According to PBEsol, CoRh (space group P3m1) (remark: without LO-TO splitting) has a maximum zone-center phonon frequency (no LO-TO splitting) of 295 cm^-1.

According to AM05, hexagonal Fe2Ge has a mean density of states in a window of roughly ±0.2 eV centred on E_F of 0.981 states/eV per atom, a spin polarization around the Fermi energy of -40.85 % and a maximum local spin moment of 2.253 μ_B.

According to PBEsol, Al2TiO5 (space group Cmc21) (+3% uniaxial strain along [010], other dimensions held) (remark: doubtful) has a conduction-band effective mass of 4.52 mₑ.

In experiments on GaAs (F-43m) at ambient pressure, the volume is 22.59 Å³/atom (diffraction). According to GFN1-xTB (tight binding), SC16 gallium arsenide (at 1.5 GPa) has an atomic volume of 21.5 Å³/atom.

According to PBE, TbFeIn2Al2 (space group Cmcm) has an a-axis lattice constant of 4.110 Å, a cell parameter along the b axis of 16.70 Å and a c of 6.960 Å.

In experiments on NiSi (Pnma), the formation enthalpy is -85.3 kJ/mol (298 K). At the LDA level, nickel monosilicide (NiSi) (space group Fm-3m) shows a ΔH_f of 0.03 eV per atom.

At the HSE06 level, bismuth scandate (BiScO3) (space group Pm-3m) shows a computed lowest direct band-gap energy E_dir of 2.168 eV.

At the PET-OMAD-S (machine-learned potential) level, NbRe5 (space group Cmmm) shows an atomic volume of 15.1 Å³/atom.

At the PBEsol level, Ga2AlInS6 (space group Cm) (+1.5% uniaxial strain along [010]) shows a computed lowest direct band-gap energy E_dir of 1.482 eV.

According to LDA, SrNbSbS6 (space group P312) (+1.5% uniaxial strain along [0001]) has an a-axis lattice constant of 6.387 Å, a c of 6.184 Å, a D_calc of 3.760 g/cm3, an average nearest-neighbour interatomic distance of 2.487 Å, a shortest S nearest-neighbour distance of 2.418 Å and a longest center-to-vertex distance in the S coordination polyhedron of 2.494 Å.

According to PBE, NiCoW2Si8 (space group P2/m) has an atomic volume of 14.5 Å³/atom.

In the lab, AgBr (Fm-3m) shows a = 5.77 Å (sodium chloride structure, 298 K) and a density of 6.473 g/cm³ (bromyrite, 298 K). According to PBEsol, rock-salt silver bromide has an a-axis lattice constant of 5.674 Å, a D_calc of 6.826 g/cm3, an average nearest-neighbour interatomic distance of 2.837 Å, a shortest Ag nearest-neighbour distance of 2.837 Å and a longest center-to-vertex distance in the Ag coordination polyhedron of 2.837 Å.